{"compound": "NaLaZr₂O₆", "space_group": "R3, #146", "method": "r2SCAN", "CBM effective mass [m_e]": 2.10}
{"compound": "PdO₂F₂", "space_group": "P-1, #2", "system": "at a pressure of 0.5 GPa", "method": "LDA", "remark": "doubtful: it relaxed to a cell whose proportions differ from the given one's by over 8%", "calculated band gap Eg [eV]": 0.83}
{"compound": "Ba₅As₂OSe", "space_group": "P4/mmm, #123", "method": "HSE06", "density [g/cm^3]": 4.984, "average nearest-neighbour interatomic distance [angstrom]": 3.026, "lattice constant a [angstrom]": 5.059, "c-axis lattice parameter [angstrom]": 12.13, "average of the 9 shortest interatomic distances from the As site [angstrom]": 3.573}
{"compound": "W₃S₅Se", "space_group": "P3m1, #156", "method": "r2SCAN+D3(BJ)", "volume [Å³ per atom]": 18.4}
{"compound": "ε-niobium(III) nitride", "space_group": "P6₃/mmc, #194", "system": "at 1.5 GPa, starting from the P63/mmc structure", "method": "PBEsol", "volume [Å³ per atom]": 10.5, "measured": "NbN (Fm-3m) at ambient pressure: volume 10.52 Å³/atom (diffraction)"}
{"compound": "C₅H₁₆N₂O₁₀P₂", "space_group": "P-1, #2", "system": "at a pressure of 0.5 GPa", "method": "LDA", "calculated minimum direct band gap [eV]": 4.344}
{"compound": "Cu2SnSe2Te", "space_group": "Imm2", "method": "HSE06", "remark": "doubtful: it includes the strain energy of another functional's geometry", "enthalpy of formation [eV/atom]": -0.34}
{"compound": "kotulskite (PdTe)", "space_group": "P63/mmc", "method": "r2SCAN", "Debye temperature ΘD from the average sound velocity [K]": 179.2, "measured": "Debye temperature 213 K (NiAs-type hexagonal, single crystal, calorimetric, low-temperature specific heat)"}
{"compound": "nickel monosilicide", "space_group": "C2/m, #12", "method": "PET-OMAD-S (machine-learned potential)", "compression modulus [GPa]": 181, "measured": "NiSi (Pnma): bulk modulus 165 GPa (powder, 300 K, synchrotron X-ray diffraction in a diamond anvil cell)"}
{"compound": "Sc₃Sn", "space_group": "Pm-3m, #221", "method": "LDA", "elastic stiffness constant C44 [GPa]": 45.79, "VRH Poisson's ratio": 0.302, "vL (polycrystal) [km/s]": 4.959, "shear sound speed (polycrystalline) [km/s]": 2.640, "Debye temperature ΘD from the average sound velocity [K]": 318.0}
{"compound": "HfTiAsP", "space_group": "P6₃mc, #186", "method": "revTPSS", "volume [Å³ per atom]": 17.2}
{"compound": "Lu₄Sc₂RhO₁₂", "space_group": "P1, #1", "method": "vdW-DF-C09", "remark": "doubtful: the gap is so narrow that the bands may be crossed or inverted", "calculated band gap Eg [eV]": 0.11}
{"compound": "Ag₂HgSnSTe₃", "space_group": "Cm, #8", "system": "ε_biax = +1.6% in the (010) plane", "method": "OFR2", "volume [Å³ per atom]": 30.9}
{"compound": "Y₂CI₂", "space_group": "P-3m1, #164", "method": "BEEF-vdW", "enthalpy of formation [eV/atom]": -1.15}
{"compound": "Mg₃Y₄Sn", "space_group": "R-3m, #166", "system": "-2.4% strain applied along the [11-20] axis", "method": "PET-OMAD-S (machine-learned potential)", "ΔE vs. the undeformed cell [meV per atom]": 2.150, "tension-positive uniaxial stress [GPa]": -1.067}
{"compound": "CoCu₃", "space_group": "Pm-3m, #221", "system": "parallel spins", "method": "BEEF-vdW", "near-Fermi-level density of states (DOS, window half-width ≈ 0.4 eV) [states/eV per atom]": 1.227, "spin polarization ratio near the Fermi energy [%]": -72.31, "largest atomic spin magnetic moment [Bohr magnetons]": 1.436}
{"compound": "Ca2LaInS4", "space_group": "Imma", "system": "Imma order with 46% unlike pairs", "method": "vdW-DF-C09", "remark": "doubtful: it includes the strain energy of another functional's geometry", "relative energy E_rel (reference: P2/m ordering) [meV per atom]": 0.449}
{"compound": "HfTaC2", "space_group": "R-3m", "system": "-3% biaxial strain in the (10-10) plane", "method": "WC", "near-Fermi-level density of states (DOS, window half-width ≈ 0.2 eV) [states/eV per atom]": 0.267, "Fermi velocity averaged over the Fermi surface [10⁵ m/s]": 7.413}
{"compound": "ZrMnNi2", "space_group": "Pmmm", "method": "SevenNet-l3i5 (machine-learned potential)", "remark": "not the ground state", "Debye temperature ΘD from the average sound velocity [K]": 355.7}
{"compound": "InB3As4", "space_group": "Cm", "method": "PBEsol", "volume [Å³ per atom]": 21.9}
{"compound": "CsIBr₆", "space_group": "R-3, #148", "method": "PET-MAD-S 1.6 (machine-learned potential)", "lowest optical phonon frequency at Γ (imaginary shown as negative) [cm^-1]": 32.29}
{"compound": "ordered Hf₀.₂Zr₀.₈N", "space_group": "I4/mmm, #139", "system": "+2.4% equibiaxial strain in (001), other strain components zero", "method": "EV93", "near-Fermi-level density of states (DOS, window half-width ≈ 0.2 eV) [states/eV per atom]": 0.356}
{"compound": "Hf2TeOH2Br2", "space_group": "Pm", "method": "SevenNet-l3i5+D3(BJ) (machine-learned potential)", "compression modulus [GPa]": 47}
{"compound": "C₈H₂₁NO₄Se", "space_group": "P-1, #2", "method": "HSE06+D3(BJ)", "calculated band gap Eg [eV]": 5.90}
{"compound": "NbS₂H", "space_group": "R3m, #160", "method": "r2SCAN+D3(BJ)", "volume [Å³ per atom]": 15.0}
{"compound": "Sn₂Cd₃Se₂Te₃", "space_group": "C2/m, #12", "system": "using the Sn₂Ge₃Se₂Te₃ cell parameters", "method": "LDA", "near-Fermi-level density of states (DOS, window half-width ≈ 0.2 eV) [states/eV per atom]": 0.127}
{"compound": "GaSb₂Se", "space_group": "C2/m, #12", "method": "r2SCAN", "volume [Å³ per atom]": 32.7}
{"compound": "TiVRh", "space_group": "P2/c", "method": "HSE06", "volume [Å³ per atom]": 14.3}
{"compound": "Ti₃SbO₂", "space_group": "P-3m1, #164", "system": "at a pressure of 9 GPa", "method": "PET-OMat-S (machine-learned potential)", "volume [Å³ per atom]": 12.4}
{"compound": "Au2CdZn", "space_group": "P4/mmm", "system": "started as Cmmm", "method": "r2SCAN", "volume [Å³ per atom]": 17.4}
{"compound": "KrF₃", "space_group": "P2₁/c, #14", "system": "at a pressure of 1 GPa", "method": "r2SCAN+D4", "calculated band gap Eg [eV]": 2.98}
{"compound": "ZnCdVN₃", "space_group": "Cm, #8", "method": "PBEsol", "photon energy at which the absorption coefficient reaches 10 μm⁻¹ [eV]": 1.986, "589 nm reflectivity [%]": 37.41, "refractive index at 589 nm": 4.023, "k at 589 nm": 0.692, "refractive index at 193 nm": 1.607, "k at 193 nm": 1.806}